Cu by PBE → bulk modulus B_0 139 GPa; vs experiment: bulk modulus 139 GPa (fcc, synchrotron powder XRD under pressure)
rhombohedral Cd₂GeO₆Sn [#146] by SevenNet-l3i5 (machine-learned potential) → bulk modulus B_0 152 GPa